DFT results

PET-MAD-S 1.6+D3(BJ) (machine-learned potential) gives hexagonal cadmium sulfide (under biaxial strain of -0.8% in the (0001) plane) (remark: without LO-TO splitting) a highest phonon wavenumber at q = 0 (without LO–TO splitting) of 310 cm^-1. Experiment gives CdS (F-43m) a highest zone-centre phonon of 246 cm⁻¹ (film, 4.1 nm, 100 K, in situ resonant Raman).